We ran revPBE on perovskite RbMnF3 (space group Pm-3m) (remark: of the electrons alone, at long wavelengths) and found that its refractive index is 1.59 and its birefringence is 0.000. Experiment gives it a refractive index of 1.483 (powder, at 589 nm, grain immersion). When tetragonal Mo2N (space group #141) is calculated with PBE+U, the atomic volume is 14.3 Å^3/atom. In experiments on it, the volume is 11.76 Å³/atom (diffraction). We ran r2SCANh on InVO4 (space group Cmcm) (on the r2SCAN structure) and found that its computed smallest direct gap is 4.46 eV. We ran HSE06 hybrid DFT on MnP-type PtSi and found that its ΔEf is -0.77 eV/atom. Experiment gives PtSi (Pnma) a formation enthalpy of -120 kJ/mol, or -0.62 eV/atom (298.15 K). We ran vdW-DF-cx on monoclinic Cs2Hg3I8 (space group #8) and found that its ΔEf is -0.69 eV/atom. We ran BEEF-vdW on Bi12GeO20 (space group I23) and found that its elastic stiffness c33 is 102 GPa, its elastic stiffness c44 is 21.5 GPa and its elastic stiffness c66 is 21.5 GPa. In the lab, Bi12GeO20 (I23) shows a C44 of 25.5 GPa (cubic, single crystal). When K2Mg(CO3)2 (space group R-3m) is calculated with MS2, the atomic volume is 12.0 Å^3/atom. When sperrylite (PtAs2) is calculated with r2SCAN+D3, the computed VBM–CBM gap is 0.43 eV. As measured, it has a band gap of 0.55 eV. When BaSO4 (space group Pnma) is calculated with revPBE+D3, the bulk modulus K is 52 GPa. Measurements on it find a bulk modulus of 53 GPa (barite, isotropic polycrystalline average). When cubic CsSnCl3 (space group Pm-3m) is calculated with r2SCAN+D4, the atomic volume is 34.1 Å^3/atom. When it is measured, the volume is 33.35 Å³/atom (diffraction). When monoclinic MnB4 (space group #14) is calculated with B3LYP, the G_iso is 259 GPa, the effective isotropic Young modulus Y is 588 GPa, the Poisson coefficient ν in the isotropic approximation is 0.134, the elastic stiffness c11 is 538 GPa, the elastic stiffness c12 is 79.4 GPa and the elastic stiffness c13 is 84.8 GPa. We ran DFT (PBE) on orthorhombic ordered GaSn0.5Ge0.5S3 (space group #43) and found that its computed VBM–CBM gap is 1.08 eV. We ran AM05 on Cr3C2 (space group Pnma) and found that its atomic volume is 8.5 Å^3/atom. When it is measured, the volume is 8.98 Å³/atom (diffraction). We ran vdW-DF2 on rock-salt CaTe (space group #225) and found that its ΔEf is -1.76 eV/atom. When CaTe (Fm-3m) is measured, the formation enthalpy is -272.1 kJ/mol. We ran RPBE on hexagonal CrH and found that its elastic stiffness c33 is 448 GPa, its elastic stiffness c44 is 182 GPa and its elastic stiffness c66 is 128 GPa. When orthorhombic Cs2CdSn3Se8 (space group #19) is calculated with optB88-vdW, the cell length a is 8.011 Å, the b is 12.705 Å and the lattice constant c is 18.681 Å. In experiments on Cs2CdSn3Se8 (P212121), a = 7.934, b = 12.734, c = 18.539 Å (293 K, diffraction, on the paper's own axes). When NaCl-type YbAs is calculated with PBE+D3, the atomic volume is 23.3 Å^3/atom. When it is measured, the volume is 23.12 Å³/atom (diffraction). When orthorhombic CsCuZrS3 (space group #63) is calculated with DFT (PBE), the atomic volume is 24.5 Å^3/atom. We ran DFT-LDA on orthorhombic YAu3 (space group #59) and found that its atomic volume is 18.6 Å^3/atom. When monoclinic Y2Mo4O15 (space group #14) is calculated with DFT (PBEsol), the atomic volume is 15.8 Å^3/atom. In the lab, Y2Mo4O15 (P21/c) shows a volume of 15.79 Å³/atom (293 K, diffraction). We ran HSE06 hybrid DFT on defect stannite HgIn2Te4 (r2SCAN+rVV10 optimized structure) and found that its computed VBM–CBM gap is 1.20 eV. Measurements on it find a band gap of 0.9 eV (defect stannite, single crystal, 300 K, direct, E perpendicular to c, electroreflectance). When chalcopyrite AgGaSe2 (space group #122) is calculated with vdW-DF3-opt2, the atomic volume is 25.0 Å^3/atom. Measurements on it find a volume of 24.26 Å³/atom (diffraction). We ran DFT (PBEsol) on 3R-CuInO2 and found that its computed smallest direct gap is 0.70 eV. We ran LAK on monoclinic K3SmAs2S8 (space group #15) and found that its ΔEf is -1.10 eV/atom.